Simulation summary

When Mo₃S₄Te₄Ti [P3m1, #156] is calculated with r²SCAN+D3(BJ) (remark: without LO-TO splitting), the highest zone-center phonon is 432 cm-1.

We ran PBEsol on Cd₃S₂Se [Immm, #71] and found that its density of states within about 0.2 eV of the Fermi level is 0.175 states/eV per atom, its shear modulus (Hill average) is 35.74 GPa, its Young's modulus (Hill average) is 93.27 GPa, its Poisson's ratio (Hill average) is 0.305, its longitudinal speed of sound in a polycrystal is 4.446 km/s and its transverse speed of sound in a polycrystal is 2.354 km/s.

When LaNiZnGa intermetallic [R3m, #160] is calculated with PBEsol, the elastic Debye temperature is 246.2 K.

When AgCuZn₂ intermetallic [P4/mmm, #123] is calculated with PET-OMAD-S (machine-learned potential), the lowest optical phonon at the zone centre (negative if imaginary) is 105.5 cm⁻¹.

When the barium yttrium oxide BaY₂O₄ [Cmcm, #63] is calculated with r²SCAN, the lowest optical phonon at the zone centre (negative if imaginary) is 58.79 cm⁻¹.

When RbSrBi [P4/nmm] is calculated with WC+SOC, the calculated smallest direct gap is 0.265 eV.

When the gold silver antimonide AuAgSb₄ [P2/m, #10] is calculated with LDA (VWN), the calculated band gap is 0.0 eV.

We ran r²SCAN+SOC on ordered In₀.₅Ga₀.₅As₀.₂₅Sb₀.₂₅P₀.₅ [Pm, #6] and found that its calculated band gap is 0.3 eV.

When TiPtAl2 [P4/mmm] is calculated with LDA, the volume is 15 Å³/atom.

We ran r²SCAN+rVV10 on Pt2Ag3 [R-3m] and found that its volume is 16 Å³/atom.

When AsBe₂CaP [I4mm, #107] is calculated with MN12-SX, the calculated smallest direct gap is 1.359 eV.

When ordered TiRhAs₀.₅P₀.₅ [P4̄m2, #115] is calculated with optB88-vdW, the hole mass (harmonic mean over directions) is 0.593 m_e, the shear modulus (Hill average) is 54.57 GPa, the Young's modulus (Hill average) is 147.1 GPa, the elastic constant C11 is 243.3 GPa and the elastic constant C12 is 103.8 GPa.

When MgCd4Se5 [I-4m2] is calculated with WC, the volume is 28 Å³/atom.

We ran PBEsol on ordered Cd₀.₂₅Hg₀.₇₅Te₀.₂₅Se₀.₇₅ [Cm, #8] and found that its volume is 30 Å³/atom.

When HfPdZn₂ intermetallic [F4̄3m, #216] is calculated with HSE06, the density of states within about 0.2 eV of the Fermi level is 0.317 states/eV per atom, the mean Fermi velocity is 6.028 10⁵ m/s, the shear modulus (Hill average) is 31.66 GPa, the Young's modulus (Hill average) is 87.91 GPa, the elastic constant C11 is 145.5 GPa and the elastic constant C12 is 124.2 GPa.

When ordered Al₀.₂₅In₀.₇₅P [Pm3̄m, #221] is calculated with PET-OMat-S (machine-learned potential), the volume is 20 Å³/atom.

Experimentally, unstrained TiTe2 (P-3m1) has a volume of 26.76 Å³/atom (diffraction). We ran HSE06+D3(BJ) on the titanium telluride TiTe₂ [P6₃mc, #186] ((0001)-plane biaxial strain: +3%) and found that its volume is 26 Å³/atom.

When RbLi2Bi [R3m] is calculated with PET-OMat-S (machine-learned potential), the formation energy is -0.5 eV/atom.

When Al₂Ca₃GaNbO₁₄Si₂ [C2, #5] is calculated with r²SCAN (remark: doubtful), the hole mass (harmonic mean over directions) is 3.312 m_e.

We ran TM on AlCaNbO₆Sr [F4̄3m, #216] and found that its formation energy is -3.1 eV/atom.

We ran HSE06 on the beryllium zinc sulfide BeZnS₂ [P4̄m2, #115] ((001)-plane biaxial strain: +1.5%) and found that its calculated smallest direct gap is 4.179 eV.

We ran r²SCAN on KScO2 [P63/mmc] (on the lattice of RbScO2) and found that its mean distance to the nearest neighbour is 2.341 Å and its mean distance from the K site to its 6 nearest neighbours is 2.817 Å.

When KBaBi intermetallic [F4̄3m, #216] is calculated with WC (remark: without LO-TO splitting), the highest zone-center phonon is 109 cm-1.

When ordered Ca₂IrIn₀.₅Ga₀.₅N [I4/mmm, #139] is calculated with HSE06, the calculated band gap is 0.0 eV.

We ran PBEsol on La2NiSi [R3m] and found that its elastic constant C13 is 40.69 GPa, its elastic constant C33 is 47.22 GPa, its elastic constant C44 is 55.40 GPa, its Drude plasma energy (mean over directions) is 2.592 eV, its Drude plasma energy (in the basal plane) is 2.640 eV and its resistivity times mean free path, ρλ (mean over directions) is 24.07 10⁻¹⁶ Ω m².

Measurements on Pd2Si (P-62m) find a volume of 13.94 Å³/atom (diffraction). When hexagonal Pd₂Si is calculated with r²SCAN+rVV10, the volume is 14 Å³/atom.

When cubic GeMg₂ is calculated with PBEsol, the volume is 21 Å³/atom.

We ran HSE06 on Ni4LiCu [P2/m] and found that its density of states within about 0.4 eV of the Fermi level is 0.302 states/eV per atom, its spin polarisation near the Fermi level is -28.11 % and its largest spin moment on one atom is 0.888 μB.

We ran rSCAN on Mo₂Sn₃Pb intermetallic [Fmm2, #42] and found that its density of states within about 0.2 eV of the Fermi level is 0.452 states/eV per atom.

We ran PBEsol on the barium strontium arsenide Ba₂SrAs₂ [P3̄m1, #164] ((0001)-plane biaxial strain: -1.5%) (remark: without LO-TO splitting) and found that its highest zone-center phonon is 151 cm-1.

We ran PBEsol on CaGeN [P4/nmm, #129] (+2% uniaxial strain parallel to [001]) (remark: without LO-TO splitting) and found that its highest zone-center phonon is 698 cm-1.

When the titanium niobium molybdenum nitride Ti₂NbMoN₂ [P4mm, #99] is calculated with r²SCAN (remark: doubtful: the cells may differ in a second way, such as a distortion that only some of them made, so their differences needn't come from the stated change), the energy of mixing from TiMoN and TiNbN in the P4/nmm structure is 39.25 meV/atom.